First-principles data

| Formula | Space group | System | expt. | Theory | Remark | Calculated E_gap [eV] |
|---|---|---|---|---|---|---|
| NbMo2 | P-3m1 | (10-10) surface, 5.3 Å film | - | AM05 | - | 0.00 |
| cubic LiNiAl2 | Fm-3m | (110) slab, 8.3 Å thick film | - | DFT (PBE) | - | 0.00 |
| monoclinic HgZnSe2O8 | Pm | - | - | PW91 | - | 1.17 |
| ZnCdAl4O8 | Amm2 | - | - | DFT (PBEsol) | - | 2.90 |
| CaPbTe2 | - | (11-20) film, about 9 Å thick ({110} on the underlying cubic axes), with S for the outermost Te | - | HSE06@PBE | - | 2.09 |
| Ta2O5 | Cmmm | (010) surface, 13.0 Å film | bulk Ta2O5 (Amm2): band gap 4.0 eV (powder, diffuse reflectance) | DFT (PBE) | - | 0.90 |
| rhombohedral Mn2NiAuSb2 | R3m | - | - | DFT (PBE) | - | 0.00 |
| triclinic AlIn5P2As3Sb | P1 | - | - | hybrid DFT (HSE06) | - | 0.83 |
| rhombohedral Al2PAs | R3m | (11-20) slab, 7.9 Å thick film | - | HSE06@PBE | - | 1.96 |
| tetragonal YSc2N3 | I4/mmm | (110) slab, 9.3 Å thick film | - | DFT (PBE) | doubtful: so small a gap may close between the k-points | 0.02 |
| orthorhombic BiSeBr | Pnma | - | optical gap 1.54 eV (light polarised E perpendicular to c) | DFT (r2SCAN) | - | 1.94 |
| tellurite (TeO2) | - | two-dimensional structure, N = 2 layers | TeO2 (Pbca): band gap 3.66 eV (nanostructure, 2 layers, scanning tunnelling spectroscopy) | HSE06@PBE | - | 3.40 |
| rhombohedral Bi2Se3 | R-3m | - | band gap 0.27 eV (tetradymite, 298 K) | HSE06@PBE | - | 0.52 |
| tetradymite-type Sb2SeTe2 | - | two-dimensional structure, 1-layer | bulk Sb2SeTe2 (R-3m): band gap 0.34 eV (296 K, optical transmission) | HSE03 | - | 0.89 |
| wurtzite AlP | P6_3mc | (10-10) slab, 10.0 Å thick film | bulk AlP (zincblende, F-43m): band gap 2.45 eV (298 K, indirect) | DFT (PBEsol) | - | 1.73 |
| triclinic Mg2Zn2Si4P3N5 | P1 | - | - | hybrid DFT (HSE06) | - | 2.67 |
| orthorhombic W2Mo | Fmmm | - | - | rSCAN | - | 0.00 |
| Ag | Fm-3m | (111) surface, 12.0 Å film | bulk Ag (Fm-3m): band gap 0 eV (a metal, no gap) | BLYP | - | 0.00 |
| wurtzite HgTe | P63mc | (10-10) surface, 15.9 Å film | bulk HgTe (F-43m): band gap 0.0 eV (300 K) | hybrid DFT (HSE06) | - | 0.74 |
| kawazulite (Bi2Te2Se) | - | two-dimensional structure, N = 3 layers | bulk Bi2Te2Se (kawazulite, rhombohedral tetradymite-type, R-3m): band gap 0.3 eV (single crystal, 295 K, infrared reflectance with Kramers-Kronig analysis) | DFT-LDA | - | 0.44 |
| trigonal In3PAs2 | P3m1 | (11-20) slab, 4.3 Å thick film | bulk In3PAs2 (alloy, F-43m): band gap 0.7 eV (0 K, transmission edge and photoluminescence) | hybrid DFT (HSE06) | - | 2.26 |
| trigonal Ba3Zn3P2TeO14 | P321 | - | - | DFT (PBE) | - | 2.87 |
| t-ZrO2 | - | - | band gap 5.8 eV (tetragonal) | r²SCAN+rVV10 | - | 4.57 |
| rhombohedral GaAl4P4As | R3m | (11-20) slab, 5.8 Å thick film | - | DFT (PBEsol) | - | 0.33 |